NbOCl3 (space group P42/mnm) (-3.6% biaxial strain in the (001) plane) was studied in rev-vdW-DF2, where its cell volume per atom equals 21.1 Å³ per atom. Experiment gives unstrained NbOCl3 (P42/mnm) a volume of 23.40 Å³/atom (diffraction). Within PBE+D4, β-tridymite SiO2 (space group P63/mmc) (-2% biaxial strain in the (11-20) plane) is found to have a m_e* of 0.58 m₀. Experiment gives SiO2 (amorphous) an electron mass of 0.5 m_e (film, tunnelling effective mass, thermally grown thin oxide, Fowler-Nordheim tunnelling).